Calculated properties

VCo3Si4 (R3) was studied in GGA-PBEsol, where its formation energy per atom equals -0.56 eV/atom.
Within GGA-PBEsol, tetragonal Ca2Cl2CuO2 (I4/mmm, #139) is found to have a formation energy per atom of -2.11 eV/atom.
Within GGA-PBE, tetragonal HfO8SiZr2 (I-4, #82) (remark: doubtful: it includes the strain energy of another functional's geometry) is found to have a formation energy per atom of -3.20 eV/atom.
orthorhombic O4TaY (Cmmm, #65) was studied in LAK, where its formation energy per atom equals -3.52 eV/atom. As measured, O4TaY (M' monoclinic, P2/c) has a formation enthalpy of -2067 kJ/mol (powder, 298 K, oxide melt solution calorimetry with literature oxide enthalpies).
monoclinic N2OZr2 (P2_1/m, #11) (started as P21/m) was studied in GGA-PBE, where its formation energy per atom equals -2.03 eV/atom.
trigonal Se2Te4Ti3 (P3m1, #156) was studied in LDA (remark: doubtful: it includes the strain energy of another functional's geometry), where its formation energy per atom equals -0.87 eV/atom.
Within vdW-DF, hexagonal NbS4W (P-6m2, #187) is found to have a formation energy per atom of -1.17 eV/atom.
trigonal Se4Te2Ti3 (P-3m1, #164) was studied in rev-vdW-DF2, where its formation energy per atom equals -1.02 eV/atom.